Ba2ZrS4 (I4/mmm) | diffusion Monte Carlo on cohesion (with LDA's fixed nodes, against r²SCAN+rVV10) | diffusion Monte Carlo correction to the cohesive energy: -0.22 eV atom⁻¹
Tl2Sn2S5 (C2/c) | r²SCAN | ΔH_f: -0.5 eV atom⁻¹
WC-type ZrS (P-6m2) | r²SCAN | volume per atom: 18 Å³ per atom; vs observed: ZrS (P4/nmm): volume = 19.88 Å³/atom (diffraction)
EuIrAs (I41md) | r²SCAN | theoretical density: 10.74 g/cm3 | cohesive energy: 4.99 eV atom⁻¹ | N(E_F): 0.89 per eV per atom